## CaCdGa3 (space group I-4m2)
PET-MAD-S 1.6 (machine-learned potential) results
G_VRH: 28.55 GPa
VRH-averaged elastic modulus E: 73.02 GPa
C11: 90.67 GPa
C12: 33.03 GPa
C13: 34.20 GPa
C33: 113.8 GPa

## gamma′-GaSe (space group R-3m)
rev-vdW-DF2 results
average volume per atom: 25.0 Å³/atom
observed: GaSe (P63/mmc): volume 24.24 Å³/atom (diffraction)